First-principles data

trigonal ordered Mg<sub>0.25</sub>Zn<sub>0.75</sub>O (space group P3m1, #156), +2.4% equibiaxial strain in (0001), other strain components zero by PBE0+D3(BJ) → calculated energy band gap 3.43 eV [expt.: Mg0.25Zn0.75O (alloy, P63mc): band gap 3.83 eV (film, optical absorption)]
Pt2Mo-type VNi2 (space group Immm), at 4.5 GPa by LDA (VWN) → calculated energy band gap 0.00 eV
alpha-MgCl<sub>2</sub> by r2SCAN+rVV10 → calculated energy band gap 6.38 eV [expt.: band gap 9.2 eV]
rhombohedral LiOH (space group R3m, #160), uniaxially strained by -4.5% along [0001], zero transverse strain by GW (G₀W₀@PBE) → calculated energy band gap 7.85 eV
rhombohedral WTaCSi (space group R3m, #160) by PW91 → calculated energy band gap 0.00 eV
InOCl, 2D form, ε<sub>biax</sub> = -1.2% in plane by HSE06 → calculated energy band gap 4.06 eV
orthorhombic AlGaPAs (space group Pmc2<sub>1</sub>, #26), under an applied pressure of 1 GPa by HSE06@PBE → calculated energy band gap 1.81 eV
hexagonal ordered W<sub>0.5</sub>Mo<sub>0.5</sub>Ru<sub>3</sub> (space group P-6m2, #187), under biaxial strain of -4.5% in the (11-20) plane by r2SCAN+SOC → calculated energy band gap 0.00 eV
orthorhombic ordered In<sub>0.5</sub>Ga<sub>0.5</sub>N (space group Pmc2<sub>1</sub>, #26) by rVV10 → calculated energy band gap 0.47 eV [expt.: In0.5Ga0.5N (alloy, wurtzite, P63mc): band gap 1.75 eV (film, 295 K, optical absorption)]
monoclinic Ba<sub>2</sub>LaNbO<sub>6</sub> (space group C2/m, #12) by HSE06@PBE → calculated energy band gap 5.02 eV
CsCl-type CsI by r2SCAN → calculated energy band gap 4.50 eV [expt.: band gap 6.4 eV]
rhombohedral InGa<sub>2</sub>AlO<sub>6</sub> (space group R3, #146), -4.5% equibiaxial strain in (0001), other strain components zero by PBE+D3 → calculated energy band gap 3.51 eV
tetragonal ordered EuCd<sub>0.5</sub>Zn<sub>0.5</sub> (space group P4/mmm, #123), under an applied pressure of 2 GPa by r2SCAN → calculated energy band gap 0.00 eV
BaCaZr2O6 (space group Amm2) by PBEsol → calculated energy band gap 3.32 eV
tetragonal ordered Ba<sub>0.5</sub>Sr<sub>0.5</sub>O<sub>10</sub> (space group P422, #89), ε_[110] = +1%, uniaxial by PBE+D3(BJ) → calculated energy band gap 0.00 eV
Sc3In2N5 (space group I4/mmm), +1% biaxial strain in the (001) plane by LDA (remark: doubtful: the k-points may have missed a band edge, or a crossing of bands) → calculated energy band gap 0.31 eV
monoclinic ordered TiSi<sub>0.625</sub>Ge<sub>0.375</sub> (space group Cm, #8), under an applied pressure of 2 GPa by revTPSS → calculated energy band gap 0.00 eV
tetragonal ZrGeO<sub>4</sub> (space group I4<sub>1</sub>/a, #88), ε_[001] = +1.5%, uniaxial by HSE06@PBE → calculated energy band gap 5.96 eV
monoclinic LuTaO<sub>4</sub> (space group P2/c, #13), ε_[100] = +1.5%, uniaxial by HSE06@PBE → calculated energy band gap 6.28 eV
trigonal ordered Si<sub>0.5</sub>Ge<sub>0.5</sub> (space group P3m1, #156), ε_[1-100] = +1%, uniaxial by HSE06@PBE → calculated energy band gap 0.82 eV [expt.: Si0.5Ge0.5 (alloy, amorphous): optical gap 1.43 eV (film, hydrogenated a-Si,Ge:H, about 50 at.% Ge, magnetron sputtered, Tauc plot)]
CuAu-ordered In<sub>0.5</sub>Ga<sub>0.5</sub>P (space group P-4m2, #115) by HSE06@PBE → calculated energy band gap 1.48 eV [expt.: In0.5Ga0.5P (phase not stated): band gap 1.86 eV (lattice-matched to GaAs; varies with ordering)]
zinc-blende GaN (space group F-43m) by GW (G₀W₀@PBE) → calculated energy band gap 2.88 eV [expt.: band gap 3.23 eV (zincblende, direct, modulated photoreflectance)]
orthorhombic MgCd<sub>2</sub>Zn<sub>3</sub>O<sub>6</sub> (space group C222, #21), under biaxial strain of -0.5% in the (010) plane by HSE06@PBE → calculated energy band gap 2.02 eV
B3 ZnO by PBE → calculated energy band gap 0.66 eV [expt.: band gap 3.27 eV (zinc blende)]
trigonal TiTa (space group P-3m1, #164) by rSCAN → calculated energy band gap 0.00 eV
cubic IrIn (space group Pm-3m, #221), +3% equibiaxial strain in (001), other strain components zero by r2SCAN → calculated energy band gap 0.00 eV
orthorhombic ordered Ga<sub>0.75</sub>Al<sub>0.25</sub>As (space group Amm2, #38), under an applied pressure of 8 GPa by HSE03 → calculated energy band gap 1.73 eV [expt.: Ga0.75Al0.25As (alloy, F-43m): band gap 1.81 eV (film, 300 K, direct, reflectivity)]
TiCoCuAl (space group P4mm), +1.6% biaxial strain in the (001) plane by WC → calculated energy band gap 0.00 eV
α-NaCoO<sub>2</sub>, ε_[1-100] = +1.6%, uniaxial by HSE06 → calculated energy band gap 3.98 eV
tetragonal La<sub>2</sub>PbS<sub>4</sub> (space group I-42d, #122), under biaxial strain of -2.4% in the (110) plane by PBE (remark: doubtful: the k-points may have missed a band edge, or a crossing of bands) → calculated energy band gap 2.13 eV
orthorhombic WS<sub>3</sub> (space group Cmcm, #63) by PBE → calculated energy band gap 0.37 eV
tetragonal SrCa<sub>3</sub>Hg<sub>2</sub>Sn<sub>2</sub> (space group P-4m2, #115) by PBE (remark: doubtful: the gap is so narrow that the bands may be crossed or inverted) → calculated energy band gap 0.12 eV